At the HSE06 level, CdZn3S4 (space group R3m) (at 3 GPa) shows a computed band-gap energy of 2.80 eV. Experimentally, Cd0.25Zn0.75S (alloy, P63mc) has a band gap of 3.2 eV (film, optical absorption).